First-principles data

formula & space group & case & functional & remark & result & experiment \\
\hline
epsilon-TaN & P6̄2m, No. 189 & (101̄0) slab, 12.0 Å film & AM05 & - & D(E) averaged from about 0.2 eV below to about 0.2 eV above E_F 0.342 states/eV per atom & - \\
ZrTiO4 & I-4m2 & Ta substituting for Ti, under -1% of biaxial strain in the (001) plane, 1 in 5 & PET-OMat-S+D3(BJ) (machine-learned potential) & - & substitution energy E_sub 0.5 eV & - \\
InY₃P₄ & Pm3̄m, No. 221 & - & LAK & - & D(E) averaged from about 0.4 eV below to about 0.4 eV above E_F 0.143 states/eV per atom & - \\
AlPO₄ & P2₁, No. 4 & (001) slab, 4.5 Å film & PET-MAD-S 1.6 (machine-learned potential) & - & surface energy γ 0.5 J/m² & - \\
Bi₂YLi₃ & P3̄m1, No. 164 & V_Y (q = 0), 36-atom cell & DFT (PBE) & doubtful & D(E) averaged from about 0.4 eV below to about 0.4 eV above E_F 0.257 states/eV per atom & - \\
Zn₂Mg₃O₅ & C2/m, No. 12 & V_Zn (q = 0), 30-atom cell & DFT (PBEsol) & - & mean outward NN displacement Δr around the defect 0.129 Å; max. displacement of host atoms 0.162 Å & - \\
W₂S₃Se & Pmn2₁, No. 31 & nanosheet, 2 layers & PET-OMAD-S+D3(BJ) (machine-learned potential) & - & energy of cleavage 1.0 J/m² & - \\
Al₄Sb₃As & P4̄3m, No. 215 & Si_Al, 1 in 16 & PET-MAD-S 1.6+D3(BJ) (machine-learned potential) & - & substitution energy E_sub 1.0 eV & - \\
TaNbTi6Si8 & Fmmm & - & DFT (PBE) & - & volume per atom 15 Å³ per atom & - \\
PbSn₂Si₅ & Cm, No. 8 & Bi_Pb, 1 in 4 & DFT-LDA & - & D(E) averaged from about 0.4 eV below to about 0.4 eV above E_F 0.158 states/eV per atom & - \\
Ga₂TeSe & P6₃mc, No. 186 & nanosheet, 2 layers & HSE06@PBE & - & computed band gap 1.7 eV & GaTe0.5Se0.5 (alloy, monoclinic, C2/m): band gap 1.8 eV (nanostructure, photoluminescence) \\
tuite (Ca₃P₂O₈) & - & - & DFT (PBEsol) & - & ε_s 31 & Ca3P2O8 (α, P21/c): static permittivity 9.1 (ceramic, microwave frequency, sintered 1500 C for 10 min) \\
cubic KBH₄ & F4̄3m, No. 216 & (110) slab, 11.9 Å film & DFT-LDA & - & computed band gap 5.2 eV & - \\
L12 Au₃Pd & - & - & EAM (force field) & - & shear modulus (VRH average) 33.55 GPa; VRH-averaged elastic modulus E 94.55 GPa; ΔH_mix from the Fm3̄m end members Au and Pd -28.46 meV atom⁻¹ & - \\
AgThPO & P4/nmm, No. 129 & (100) slab, 4.0 Å film & DFT (PBEsol) & - & EA 3.9 eV & - \\
GaInO₂ & P3m1, No. 156 & nanosheet, 4 layers & PBE+D3(BJ) & - & average nearest-neighbor distance 1.983 Å; thickness t measured between outermost atomic centres 25.61 Å; mean interlayer spacing ⟨d⟩ 7.253 Å & - \\
Cr₄TaHfN₆ & P3m1, No. 156 & - & r2SCAN meta-GGA & not the ground state & D(E) averaged from about 0.4 eV below to about 0.4 eV above E_F 0.385 states/eV per atom; spin polarization around the Fermi energy 25.34 %; maximum site-projected spin moment 2.412 μ_B & - \\
TaSiC2 & R3m & N substituting for C (next to 3 Si and 1 Ta), 1 in 14 & DFT (PBEsol) & - & substitution energy E_sub -1.4 eV & - \\
rhombohedral CrCl₃ & R3̄, No. 148 & nanosheet, 1 layer & PBE+D2 & - & maximum site-projected spin moment 2.660 μ_B & - \\
Ge2SSe & P21/m & sheet, 2 layers & rVV10 & - & computed band gap 1.3 eV & bulk Ge2SSe (alloy, Pnma): band gap 1.38 eV (polarised absorption and photoreflectance) \\
InGa2P3 & P3m1 & Cd substituting for Ga (site 1 of 2), 1 in 8 & DFT (PBEsol) & - & computed max. energy gap near E_F 0.870 eV; computed HOMO-LUMO energy gap ΔE_HL 0.000 eV & - \\
BaSr3Cl8 & Pm-3m & - & HSE06 hybrid DFT & doubtful: it includes the strain energy of another functional's geometry & SrCl₂–BaCl₂ mixing energy (Fm3̄m endmembers as reference) 6.235 meV atom⁻¹ & - \\
Sn₄S₅Se₃ & Cm, No. 8 & - & DFT (PBEsol) & - & lattice constant a 12.75 Å; lattice parameter b 7.540 Å; c lattice constant 7.367 Å; β angle of the conventional unit cell 124.6 deg & - \\
Sn₅MgO₆ & Pmm2, No. 25 & nanosheet, 2 layers & r2SCAN+D3(BJ) & - & average nearest-neighbor distance 2.121 Å; thickness t measured between outermost atomic centres 7.167 Å; mean interlayer spacing ⟨d⟩ 4.850 Å & - \\
SbAsO₅ & C2/c, No. 15 & - & DFT (PBE) & - & ρ 4.695 g cm⁻³; average nearest-neighbor distance 1.787 Å; lattice constant a 6.852 Å; lattice parameter b 8.714 Å; c lattice constant 7.218 Å; β angle of the conventional unit cell 114.7 deg & - \\
AuHf₂ & I4/mmm, No. 139 & Ti_Hf, under -0.75% of biaxial strain in the (001) plane, 1 in 18 & r2SCAN+SOC & doubtful: it includes the strain energy of another functional's geometry & substitution energy E_sub 0.2 eV & - \\
rhombohedral GeTe & - & (112̄0) slab, 12.5 Å film & DFT (PBEsol) & - & EA 4.1 eV & GeTe (R3m): electron affinity 4.2 eV (2e+20 carriers per cm³, from Al-Al2O3-GeTe junction, tunnelling) \\
Mg2Zn4Se3Te3 & P3m1 & neutral Mg interstitial, 36-atom cell, from the pure elements & DFT (PBEsol) & - & energy of formation 1.0 eV & - \\
rock-salt CsCl & - & (001) slab, 14.2 Å film & rVV10 & doubtful: it includes the strain energy of another functional's geometry & surface energy γ 0.2 J/m² & - \\
PbMg & - & film, in (100) orientation,, about 11 Å thick (on the ordered crystal's own axes), with Li for the outermost Mg & DFT-LDA & - & electron work function 3.8 eV & - \\
wurtzite BP & - & (101̄0) slab, 13.9 Å film & RPBE & doubtful: it includes the strain energy of another functional's geometry & surface energy γ 1.5 J/m² & - \\
BeCdSeTe & P3m1, No. 156 & - & PBE0@PBE & - & computed direct gap E_g,dir 2.674 eV & - \\